First-principles data

According to DFT (r2SCAN), C$_{\mathrm{N}}$ (site 5 of 8) in ordered In$_{0.375}$Ga$_{0.25}$Al$_{0.375}$N [Pm] (12.5% C) (remark: doubtful) has a theoretical maximum bandgap in the neighbourhood of the Fermi energy of 0.521 eV. At the HSE06+D3(BJ) level, Va$_{\mathrm{O}}^{0}$ (4-fold site) in ordered Sn$_{0.5}$Si$_{0.5}$O$_2$ [Cmmm] (24-atom cell) shows a theoretical maximum bandgap in the neighbourhood of the Fermi energy of 3.477 eV and a theoretical HOMO-LUMO energy gap ΔE$_{HL}$ of 3.477 eV. According to DFT-PBEsol, Si$_{\mathrm{In}}$ in ScZnInO$_4$ [R3m] (1 in 4) has a theoretical maximum bandgap in the neighbourhood of the Fermi energy of 1.478 eV and a theoretical HOMO-LUMO energy gap ΔE$_{HL}$ of 0.000 eV. At the hybrid DFT (HSE06) level, a two-dimensional crystal of BiSbSeTe$_2$ shows a theoretical maximum bandgap in the neighbourhood of the Fermi energy of 1.208 eV and a theoretical HOMO-LUMO energy gap ΔE$_{HL}$ of 1.208 eV. At the DFT-PBE level, Cs$_2$TeCl$_6$ (cesium tellurium chloride) [Fm$\bar{3}$m] shows a theoretical maximum bandgap in the neighbourhood of the Fermi energy of 2.416 eV and a theoretical HOMO-LUMO energy gap ΔE$_{HL}$ of 2.416 eV. In experiments on it, the optical gap is 3.15 eV (powder, 300 K, UV-vis absorption). At the AM05 level, ordered Cs$_{0.5}$K$_{0.5}$TlO [P$\bar{1}$] shows a theoretical maximum bandgap in the neighbourhood of the Fermi energy of 1.337 eV and a theoretical HOMO-LUMO energy gap ΔE$_{HL}$ of 1.337 eV. According to HSE06@PBE, CsLiH4SO5 [Cm] has a theoretical maximum bandgap in the neighbourhood of the Fermi energy of 5.727 eV and a theoretical HOMO-LUMO energy gap ΔE$_{HL}$ of 5.727 eV. At the HSE06@PBE level, a Va$_\text{Te}^{0}$ center in SSeTeZn$_3$ [P3m1] (24-atom cell) shows a theoretical maximum bandgap in the neighbourhood of the Fermi energy of 1.549 eV and a theoretical HOMO-LUMO energy gap ΔE$_{HL}$ of 1.549 eV. According to DFT-PBE, Va$_{\mathrm{Sb}}^{0}$ in Tl$_3$SbS$_3$ [R3m] (28-atom cell) has a theoretical maximum bandgap in the neighbourhood of the Fermi energy of 0.301 eV and a theoretical HOMO-LUMO energy gap ΔE$_{HL}$ of 0.000 eV. In the lab, undoped Tl3SbS3 (R3m) shows a band gap of 1.8 eV. At the HSE06@PBE level, SrI$_2$ (strontium iodide) [Pnma] shows a theoretical maximum bandgap in the neighbourhood of the Fermi energy of 4.712 eV and a theoretical HOMO-LUMO energy gap ΔE$_{HL}$ of 4.712 eV. According to PBE0, Sb substituting for Se in Ga2SeS [P-6m2] (1 in 8) (remark: doubtful) has a theoretical maximum bandgap in the neighbourhood of the Fermi energy of 1.425 eV, a net magnetic moment of the simulation cell (spin only) of 0.000 μ_B and a largest atomic spin magnetic moment of 0.000 μ_B. According to DFT (LDA), Ga$_{\mathrm{Zn}}$ (site 5 of 6) in ordered Mg$_{0.25}$Zn$_{0.75}$S$_{0.25}$Se$_{0.75}$ [Pm] (1 in 12) has a theoretical maximum bandgap in the neighbourhood of the Fermi energy of 1.229 eV and a theoretical HOMO-LUMO energy gap ΔE$_{HL}$ of 0.000 eV. According to HSEsol, ordered Hg$_{0.5}$Cd$_{0.5}$S$_{0.5}$Te$_{0.5}$ [P$\bar{4}$m2] has a theoretical maximum bandgap in the neighbourhood of the Fermi energy of 0.470 eV and a theoretical HOMO-LUMO energy gap ΔE$_{HL}$ of 0.470 eV. At the r2SCAN+D3(BJ) level, a neutral Al vacancy in wurtzite AlN [P63mc] (under +1% of biaxial strain in the (0001) plane, 36-atom cell) shows a theoretical maximum bandgap in the neighbourhood of the Fermi energy of 3.259 eV and a theoretical HOMO-LUMO energy gap ΔE$_{HL}$ of 0.533 eV. In experiments on undoped AlN (wurtzite, P63mc), the band gap is 6.3 eV (298 K). At the DFT-PBE level, Va$_{\mathrm{Sn}}^{0}$ in a sheet of ordered Sn$_{0.5}$Ge$_{0.5}$S$_2$ (24-atom cell) shows a theoretical maximum bandgap in the neighbourhood of the Fermi energy of 1.230 eV and a theoretical HOMO-LUMO energy gap ΔE$_{HL}$ of 1.230 eV. According to AM05, S$_{\mathrm{i}}^{0}$ in 4H-zinc sulfide (32-atom cell) has a theoretical maximum bandgap in the neighbourhood of the Fermi energy of 1.321 eV and a theoretical HOMO-LUMO energy gap ΔE$_{HL}$ of 1.321 eV. In experiments on undoped ZnS (4H, P63mc), the band gap is 3.85 eV. According to r2SCAN0, In$_{\mathrm{Mn}}$ in MnCr$_2$S$_4$ (manganese thiochromite) [I4$_1$/amd] (1 in 4) (remark: doubtful: the moment doesn't fit the electron count, so bands are partly filled on this k-mesh) has a theoretical maximum bandgap in the neighbourhood of the Fermi energy of 1.655 eV, a theoretical HOMO-LUMO energy gap ΔE$_{HL}$ of 0.000 eV, a net magnetic moment of the simulation cell (spin only) of 9.5 μ_B and a largest atomic spin magnetic moment of 4.458 μ_B. According to DFT-PBE, ordered Ge$_{2.5}$Si$_{0.5}$N$_4$ [Pm] has a theoretical maximum bandgap in the neighbourhood of the Fermi energy of 2.269 eV and a theoretical HOMO-LUMO energy gap ΔE$_{HL}$ of 2.269 eV. At the HSE06@PBE level, Al$_{\mathrm{In}}^{0}$ in ordered In$_{0.5}$Al$_{0.5}$N [P3m1] (36-atom cell) shows a theoretical maximum bandgap in the neighbourhood of the Fermi energy of 2.229 eV and a theoretical HOMO-LUMO energy gap ΔE$_{HL}$ of 2.229 eV. As measured, In0.5Al0.5N (alloy, wurtzite, P63mc) has an optical gap of 2.56 eV (film, sputtered on sapphire, degenerate n-type 10^20-10^21 cm-3, Burstein-Moss shifted). According to DFT-PBEsol, Fe$_{\mathrm{Ti}}$ in cubic strontium titanate [Pm$\bar{3}$m] (1 in 8) (remark: doubtful: the run may have ended in a false, metastable or unconverged electronic or spin state) has a theoretical maximum bandgap in the neighbourhood of the Fermi energy of 0.547 eV and a theoretical HOMO-LUMO energy gap ΔE$_{HL}$ of 0.000 eV. Experimentally, undoped SrTiO3 (Pm-3m) has a band gap of 3.2 eV (powder, photoelectrochemical photocurrent spectrum). According to DFT (r2SCAN), Na$_3$PaF$_8$ (sodium octafluoroprotactinate(V)) [I4/mmm] has a theoretical maximum bandgap in the neighbourhood of the Fermi energy of 5.026 eV and a theoretical HOMO-LUMO energy gap ΔE$_{HL}$ of 5.026 eV. According to HSE03, B$_{\mathrm{Ga}}$ in ordered Ga$_{0.25}$Al$_{0.75}$N [P3m1] (1 in 4) has a theoretical maximum bandgap in the neighbourhood of the Fermi energy of 4.332 eV and a theoretical HOMO-LUMO energy gap ΔE$_{HL}$ of 4.332 eV. In the lab, Ga0.25Al0.75N (alloy, P63mc) shows a band gap of 5.2 eV (film, doped, 295 K, photoluminescence). At the HSEsol level, As substituting for S in Al2SeS [P-6m2] (1 in 18) shows a theoretical maximum bandgap in the neighbourhood of the Fermi energy of 1.026 eV, a theoretical HOMO-LUMO energy gap ΔE$_{HL}$ of 0.415 eV, a net magnetic moment of the simulation cell (spin only) of 1 μ_B and a largest atomic spin magnetic moment of 0.216 μ_B. At the DFT (LDA) level, I$_{\mathrm{Br}}$ in a sheet of Ge$_2$PBr (1 in 8) shows a theoretical maximum bandgap in the neighbourhood of the Fermi energy of 1.080 eV and a theoretical HOMO-LUMO energy gap ΔE$_{HL}$ of 1.080 eV. According to PBE0, Te$_{\mathrm{I}}$ (11-fold site) in Fe2P-type barium iodide (16.7% Te) (remark: doubtful) has a theoretical maximum bandgap in the neighbourhood of the Fermi energy of 1.840 eV. At the LAK level, PdSeS [P2$_1$2$_1$2$_1$] shows a theoretical maximum bandgap in the neighbourhood of the Fermi energy of 0.239 eV and a theoretical HOMO-LUMO energy gap ΔE$_{HL}$ of 0.239 eV. In experiments on PdSeS (alloy, Pbca), the band gap is 0.65 eV. At the HSE06@PBE level, HfSn2GeO8 [Cmm2] shows a theoretical maximum bandgap in the neighbourhood of the Fermi energy of 3.844 eV and a theoretical HOMO-LUMO energy gap ΔE$_{HL}$ of 3.844 eV. According to DFT-PBE, BiCuSeO [P4/nmm] has a theoretical maximum bandgap in the neighbourhood of the Fermi energy of 0.304 eV and a theoretical HOMO-LUMO energy gap ΔE$_{HL}$ of 0.304 eV. In experiments on BiCuSeO (P4/nmm), the band gap is 0.8 eV (ZrSiCuAs type, indirect). According to DFT (LDA), a neutral Li interstitial in CuAlTi2O6 [R3] (40-atom cell) has a theoretical maximum bandgap in the neighbourhood of the Fermi energy of 0.906 eV and a theoretical HOMO-LUMO energy gap ΔE$_{HL}$ of 0.000 eV. At the DFT (r2SCAN) level, Sn$_{\mathrm{Mn}}$ in MnAlO$_3$ [P$\bar{1}$] (1 in 6) (remark: doubtful) shows a theoretical maximum bandgap in the neighbourhood of the Fermi energy of 0.945 eV. According to PBE0@PBE, Se$_{\mathrm{S}}^{0}$ (site 3 of 3) in ordered W$_{0.5}$Mo$_{0.5}$S$_{1.5}$Se$_{0.5}$ [P3m1] (24-atom cell) has a theoretical maximum bandgap in the neighbourhood of the Fermi energy of 2.032 eV and a theoretical HOMO-LUMO energy gap ΔE$_{HL}$ of 2.032 eV. According to hybrid DFT (HSE06), CdAl$_2$SO$_3$ [R$\bar{3}$m] has a theoretical maximum bandgap in the neighbourhood of the Fermi energy of 2.977 eV and a theoretical HOMO-LUMO energy gap ΔE$_{HL}$ of 2.977 eV.